C6H8Cl4Hg2N2 (P-1) / r²SCAN+D4 / volume 13.9 A^3/atom; vs expt.: volume 13.95 Å³/atom (100 K, diffraction)
tetragonal Hf2MoGe2 (hafnium molybdenum germanide) (P4/mbm, No. 127) / HSE06 / volume 17.3 A^3/atom
monoclinic Sc4CuO7 (scandium copper oxide) (C2/m, No. 12) / PBEsol / volume 10.8 A^3/atom
orthorhombic ordered Zn0.75Hg0.25Se (Fmm2, No. 42), Aem2 configuration / HSE06 / volume 24.6 A^3/atom
tetragonal TiZrGe2O8 (I-4, No. 82), under biaxial strain of +1.2% in the (001) plane / HSE06 / volume 10.0 A^3/atom
In3Al4P4As3 (R3m) / r2SCAN / volume 23.7 A^3/atom
cubic cadmium selenide (F-43m, No. 216), under biaxial strain of +0.8% in the (110) plane / HSE06 / volume 29.3 A^3/atom; vs expt.: unstrained CdSe (P63mc): volume 28.05 Å³/atom (diffraction)
rhombohedral intermetallic Sr4AgAu2Bi (R-3m, No. 166) / HSE06 / volume 31.8 A^3/atom
Pd2Au8InSn (P-1) / PET-OMat-S (machine-learned potential) / volume 18.2 A^3/atom
Ti6MoAl5 (Cmmm) / WC / volume 15.9 A^3/atom
orthorhombic Hg2CdO3 (mercury cadmium oxide) (Cmc2_1, No. 36) / r2SCAN / volume 17.3 A^3/atom
orthorhombic intermetallic Cd7Cu (Fmmm, No. 69) / PBEsol / volume 19.6 A^3/atom
monoclinic C10H8N2 (P2_1/c, No. 14), +2% uniaxial deformation along [001] / r²SCAN+D3(BJ) / volume 10.2 A^3/atom; vs expt.: unstrained C10H8N2 (P21/c): volume 10.67 Å³/atom (100 K, diffraction)
tetragonal ordered Cs1.5Rb0.5Se (P-4m2, No. 115) / optB88-vdW / volume 47.6 A^3/atom
orthorhombic GaN (gallium nitride) (Fmm2, No. 42) / rev-vdW-DF2 / volume 13.8 A^3/atom; vs expt.: GaN (P63mc): volume 11.52 Å³/atom (diffraction)
trigonal Mo2Nb2CN3 (P3m1, No. 156), at a pressure of 1.5 GPa / r2SCAN / volume 10.6 A^3/atom